PBEsol+D3 run on In2LiAsTe2 (I-4m2, no. 119) finished: volume = 30.2 Å³/atom
r²SCAN+SOC run on TaVCN (P63mc) finished: volume = 10.1 Å³/atom
OFR2 run on Bi2O2Se (I4/mmm, no. 139), at 2.5 GPa finished: volume = 17.8 Å³/atom; vs measured: Bi2O2Se (I4/mmm) at ambient pressure: volume = 18.49 Å³/atom (diffraction)
rVV10 run on ReSnS4 (Cm, no. 8) finished: volume = 21.1 Å³/atom
MACE-MPA-0 (machine-learned potential) run on Au2Cs3I (Immm, no. 71) finished: volume = 52.9 Å³/atom
r2SCAN meta-GGA run on Ga6Sc2HfLa3 (Cmmm, no. 65) finished: volume = 22.3 Å³/atom
r2SCAN meta-GGA run on GaIrTiMg (F-43m, no. 216), +1% uniaxial strain along [111] finished: volume = 15.0 Å³/atom
r2SCAN meta-GGA run on Ir6Zn3ZrAl2 (Immm) finished: volume = 14.2 Å³/atom
DFT (PBEsol) run on Pd2YB2C (I4/mmm, no. 139) finished: volume = 12.4 Å³/atom
DFT (PBEsol) run on GaAgSeTe (Cc, no. 9) finished: volume = 27.0 Å³/atom
DFT (PBEsol) run on CsIrTe2 (P63/mmc) finished: volume = 29.8 Å³/atom
HISS run on Ru7Co (Fm-3m, no. 225) finished: volume = 12.7 Å³/atom
DFT (PBEsol) run on BiYNa2O4 (P2/m, no. 10) finished: volume = 14.3 Å³/atom
HISS run on Na2LiAg3C6 (R32) finished: volume = 20.3 Å³/atom
r²SCAN+D3(BJ) run on 4H-SnS2, at 3 GPa finished: volume = 21.3 Å³/atom
DFT (PBEsol) run on CdLi2SiSe4 (I-4, no. 82), -0.8% uniaxial strain along [100] finished: volume = 23.8 Å³/atom
DFT-LDA run on Ga4InP3As2 (R3m, no. 160) finished: volume = 21.6 Å³/atom
LDA+SOC run on PdVS2 (P-6m2, no. 187) finished: volume = 14.8 Å³/atom
r²SCAN+D3(BJ) run on ZrHf2S3Se3 (P3m1, no. 156), at 0.5 GPa finished: volume = 23.5 Å³/atom
r2SCAN meta-GGA run on Mo4C (I4_1/amd, no. 141) finished: volume = 13.8 Å³/atom
PET-MAD-S 1.6 (machine-learned potential) run on ordered PbS0.6Se0.4 (R-3m, no. 166) finished: volume = 27.9 Å³/atom
DFT (PBEsol) run on Rh2MnSc (P4/mmm, no. 123) finished: volume = 14.7 Å³/atom
HSE06 hybrid DFT run on cubic FeBaO3 (Pm-3m, no. 221), +1.2% biaxial strain in the (111) plane finished: volume = 12.5 Å³/atom; vs measured: unstrained FeBaO3 (R3m): volume = 13.08 Å³/atom (293 K, diffraction)
PET-OMat-S (machine-learned potential) run on VGaO4 (I4_1/amd, no. 141), at 6 GPa finished: volume = 11.0 Å³/atom